Simulation summary

At the HISS level, beta-Mn-type Mo3Al2C shows an electronic DOS in a window of about ±0.4 eV centered on the Fermi energy of 0.447 states/eV per atom.
At the r2SCAN level, the neutral Ni vacancy (site 2 of 5) in monoclinic Fe4CoNi11 (C2/m) (48-atom cell, chemical potentials of the pure elements) shows a ΔEf of 1.8 eV.
According to HSE06, a (10-10) slab of hexagonal Sc3Zn4Si2 (P-62m) (thickness t = 16.7 Å) has a calculated VBM–CBM gap of 0.0 eV.
At the rev-vdW-DF2 level, a neutral F vacancy in KCuF3 (Pm-3m) (40-atom cell, from the pure elements) (remark: doubtful: it includes the strain energy of another functional's geometry) shows a ΔEf of 3.1 eV.
According to HSE06, a (100) slab of monoclinic Ti3Sn2N5 (C2/m) (thickness t = 5.0 Å) has an electronic DOS in a window of about ±0.2 eV centered on the Fermi energy of 0.079 states/eV per atom.
At the r2SCAN level, a (100) slab of orthorhombic ZrTiAs2Te2 (Imm2) (thickness t = 3.6 Å) (remark: doubtful: it includes the strain energy of another functional's geometry) shows a specific surface energy of 0.7 J/m^2.
At the PBEsol level, tetragonal MnFe2Ni3 (P4/nmm) shows an electronic DOS in a window of about ±0.4 eV centered on the Fermi energy of 1.188 states/eV per atom, a degree of spin polarisation around EF of 18.03 % and a largest local magnetic moment (spin contribution) of 2.513 μ_B.
At the SCAN+rVV10 level, monoclinic Ba4SrCaO6 (C2/m) shows an average volume per atom of 19 Å^3/atom.
According to r2SCAN, Y4ZnAl3 (P4/mmm) has an electronic DOS in a window of about ±0.4 eV centered on the Fermi energy of 0.448 states/eV per atom.
At the r2SCAN level, a neutral Ni-on-Ru antisite (next to 9 Al, 1 Ni and 4 Ru) in Ru2NiAgAl6 (Amm2) (30-atom cell) shows an electronic DOS in a window of about ±0.4 eV centered on the Fermi energy of 0.270 states/eV per atom.
At the PBEsol+DMFT level, Ge substituting for As (next to 6 Fe and 3 Mn) in MnFeAs (P-62m) (1 in 9) shows a largest local d moment surviving at long times in the paramagnet of 3.054 μ_B and a maximum equal-time d-shell moment of 3.308 μ_B.
At the GAM level, cubic Lu2Ir2O7 (Fd-3m) shows an electronic DOS in a window of about ±0.4 eV centered on the Fermi energy of 0.492 states/eV per atom.
According to r²SCAN+rVV10, a (001) slab of orthorhombic Ti5MnPt6 (Immm) (thickness t = 5.9 Å) (remark: doubtful) has a WF of 4.5 eV.
At the PBEsol level, rhombohedral neodymium oxyfluoride (R-3m) shows an a-axis length of 3.912 Å, a c of 19.50 Å, a density of 6.913 g/cm^3, a mean NN distance of 2.372 Å and a closest atom–atom distance of 2.313 Å. In the lab, it shows a = 3.955, c = 19.711 Å (powder X-ray diffraction). In the lab, NdOF (phase not stated) shows a density of 6.69 g/cm³.
At the r²SCAN+SOC level, LaPdSn2 (Cmcm) (remark: doubtful: it includes the strain energy of another functional's geometry) shows a formation enthalpy of -0.9 eV/atom.
At the HSE06 level, Co on the Zn site in monoclinic Ba2ZnO3 (C2/c) (on 1 of 4 sublattice sites) shows a calculated largest gap near EF of 3.572 eV, a calculated energy gap between occupied and unoccupied states of 3.572 eV, a M_tot per cell of 3 μ_B and a largest local magnetic moment (spin contribution) of 2.531 μ_B.
At the PET-OMat-S (machine-learned potential) level, tetragonal Hf2WSi2 (P4/mbm) shows a formation enthalpy of -0.7 eV/atom.
According to PBEsol, cubic Ti5Cu3 (Im-3m) has an average volume per atom of 14 Å^3/atom.
At the r2SCAN level, monoclinic CuAlSSe (Cc) shows a calculated min. direct gap of 1.877 eV.
According to HSE06, Cd on the Cu site in rhombohedral AgCuF6 (R-3) (on 1 of 4 sublattice sites) has a calculated largest gap near EF of 1.010 eV, a calculated energy gap between occupied and unoccupied states of 0.000 eV, a M_tot per cell of 1 μ_B and a largest local magnetic moment (spin contribution) of 1.238 μ_B.
At the PBEsol level, Hf on the Zr site in tetragonal Sc3ZrSn2 (P-4m2) (on 1 of 4 sublattice sites) shows a substitution energy E_sub of 0.3 eV.
At the PBEsol level, Cr on the Fe site in cubic Cu3FeSe4 (P-43m) (on 1 of 4 sublattice sites) shows an electronic DOS in a window of about ±0.4 eV centered on the Fermi energy of 0.406 states/eV per atom, a degree of spin polarisation around EF of 66.70 %, a M_tot per cell of 10 μ_B and a largest local magnetic moment (spin contribution) of 2.695 μ_B.
According to r²SCAN+SOC, the neutral Zn vacancy in tetragonal Zr2Cu2Zn (P4/mbm) (supercell size: 30 atoms) has an electronic DOS in a window of about ±0.4 eV centered on the Fermi energy of 0.877 states/eV per atom.
According to HSE06, Al7GaN4P4 (P1) has a formation enthalpy of -0.8 eV/atom.
According to HSEsol, a (001) slab of orthorhombic Rh5In6 (Immm) (thickness t = 6.8 Å) (remark: doubtful: it includes the strain energy of another functional's geometry) has a specific surface energy of 1.4 J/m^2.
At the HSE06 level, neutral Ca on the La site (site 1 of 2) in monoclinic CaLa2Se4 (P2/m) (supercell size: 28 atoms) (remark: doubtful: the moment doesn't fit the electron count, so bands are partly filled on this k-mesh) shows a calculated largest gap near EF of 1.852 eV, a calculated energy gap between occupied and unoccupied states of 0.000 eV, a M_tot per cell of 0.500 μ_B and a largest local magnetic moment (spin contribution) of 0.139 μ_B.
At the r²SCAN+rVV10+SOC level, neutral Ir on the Cu site in cubic IrCuAl2 (Fm-3m) (supercell size: 32 atoms) shows an electronic DOS in a window of about ±0.4 eV centered on the Fermi energy of 0.314 states/eV per atom.
According to SOGGA11, a neutral Y vacancy in YNi5B2 (Immm) (32-atom cell) has an electronic DOS in a window of about ±0.4 eV centered on the Fermi energy of 0.563 states/eV per atom.
According to r2SCAN, neutral Ga on the Ir site in monoclinic Zr3Ir2NiZn2Ga (Cm) (supercell size: 27 atoms) has an electronic DOS in a window of about ±0.4 eV centered on the Fermi energy of 0.541 states/eV per atom.
At the PBEsol level, the neutral Ga vacancy (site 2 of 5) in rhombohedral InGa5AlAs7 (R3m) (42-atom cell, chemical potentials of the pure elements) (remark: doubtful) shows a ΔEf of 3.2 eV.
At the PET-OMat-S (machine-learned potential) level, a (10-10) slab of rhombohedral IrRh2Pt (R-3m) (thickness t = 7.8 Å) shows a specific surface energy of 2.3 J/m^2.
At the BEEF-vdW level, the neutral Lu vacancy in a sheet of LuScS2Br2 (supercell size: 36 atoms) (remark: doubtful) shows a WF of 7.1 eV.